Calculations on Ta2Mo2S7Te (Cm) with PBE+D3(BJ) yield a ΔH_f of -0.97 eV/atom.
Experiment gives Au (Fm-3m) a mean surface energy of 1.41 J/m² (near melting point). Calculations on 4H-gold(0001) surface (P6₃/mmc, hexagonal) (4.8-Å-thick slab) with EAM (force field) yield a surface energy of 0.75 J m-2.
With PBE, we obtain for AgCu₂Sn(100) surface (Pmn2₁, orthorhombic) (4.4-Å-thick slab) a work function φ of 4.47 eV.
With r2SCAN, we obtain for NaLiNb2O6 (R3) a compression modulus of 87 GPa.
Calculations on a neutral H interstitial in Ba₃HfSn₂O₉ (P4/mmm, tetragonal) (30-atom simulation cell, with respect to the elemental phases) with r2SCAN yield a defect formation enthalpy ΔH_f of 2.14 eV.
Calculations on InAlGaAs₃(110) surface (C222₁, orthorhombic) (16.5-Å-thick slab) with PBE yield an electron affinity (EA) of 4.21 eV.
With PBE, we obtain for YIrCoSi₂(100) surface (I4̄m2, tetragonal) (7.9-Å-thick slab) a mean nearest-neighbour distance of 2.446 angstrom, a film thickness measured between the outermost atomic centers of 6.253 angstrom and a min. internuclear distance of 2.279 angstrom.
With r²SCAN+D3(BJ), we obtain for In₂AlP₂As(112̄0) surface (P3m1, trigonal) (6.2-Å-thick slab) (remark: doubtful: it includes the strain energy of another functional's geometry) a surface energy of 0.92 J m-2.
Experimentally, PtSe2 (P-3m1) has a volume of 20.18 Å³/atom (diffraction). Calculations on CdI2-type platinum diselenide with PBE+D3(BJ) yield a volume per atom of 19.7 Å3/atom.
With PBE, we obtain for Al₅GaAs₆(101̄0) surface (P31m, trigonal) (18.2-Å-thick slab) an electron affinity (EA) of 3.91 eV.
With r²SCAN+D3(BJ), we obtain for ordered In₀.₇₅Ga₀.₂₅Te₀.₅Se₀.₅ (P3m1, trigonal) a lattice parameter a of 4.108 angstrom and a c-axis length of 17.21 angstrom.
Calculations on ZrWC₂(112̄0) surface (P6̄m2, hexagonal) (6.1-Å-thick slab) with PBEsol yield a work function φ of 3.51 eV.
With PBE, we obtain for the (11-20) surface of Ti4CrFe2Ni (R3m) (6.3 Å film) (remark: doubtful) a surface energy of 2.36 J m-2.
With PBE, we obtain for a (100)-oriented film of TiNiSi₂ (slab thickness of about 8 Å, indexed in the ordered cell, Ti atoms nearest the surface replaced with Ta) an electronic density of states near the Fermi level (within about 0.2 eV) of 0.504 states/eV per atom.
With PBE, we obtain for In₂AlSb₃ (P3m1, trigonal) a calculated E_g (direct) of 0.213 eV.
With r2SCAN, we obtain for a neutral Pt vacancy in SrPt2 (Fd-3m) (24-atom cell, Pt-rich) a defect formation enthalpy ΔH_f of 2.14 eV.
With PET-OMat-S (machine-learned potential), we obtain for the (0001) surface of Pt2Al3 (P-3m1) (15.7 Å film) a surface energy of 1.37 J m-2.
Calculations on TaPt₃(100) surface (Pmmn, orthorhombic) (9.1-Å-thick slab) with PBEsol yield a surface energy of 2.16 J m-2.
With PBEsol, we obtain for a neutral vacancy on the Cd sublattice in ordered Mg₀.₅Cd₀.₅SnO₃ (R3, rhombohedral) (40 atoms per supercell) an average displacement of first-nearest-neighbor atoms away from the defect site of 0.080 angstrom and a displacement d_max of the most displaced host atom of 0.170 angstrom.
With r²SCAN+D3(BJ), we obtain for NbMoW₂Se₈ (Pmm2, orthorhombic) a density ρ of 7.896 g/cc, a mean nearest-neighbour distance of 2.535 angstrom, a lattice parameter a of 3.342 angstrom, a b of 12.92 angstrom, a c-axis length of 5.787 angstrom and a mean separation ⟨d⟩ between molybdenum and its 6 closest neighbors of 2.537 angstrom.
Calculations on SbI₃Cl₈ (P1̄, triclinic) with r²SCAN+D3(BJ) yield a calculated largest gap near E_F of 1.421 eV and a calculated energy gap between occupied and unoccupied states of 1.421 eV.
Calculations on the (010) surface of InGa4P5 (Cm) (7.8 Å film) with PBEsol yield an E_vac − E_VBM of 5.33 eV.
With rigid-ion Morse (force field), we obtain for BaSrTiSnO₆ (F4̄3m, cubic) (remark: doubtful: the cell and its end members may not have kept one structure) a ΔH_mix relative to Ba₂TiSnO₆ (Fm3̄m) and Sr₂TiSnO₆ (Fm3̄m) of 4.221 meV/atom.
Experiment gives TiO2 (rutile, P42/mnm) an electron affinity of 3.9 eV (approximate). Calculations on titania(001) surface (Pnma, orthorhombic) (4.5-Å-thick slab) with PBE yield an electron affinity (EA) of 4.13 eV.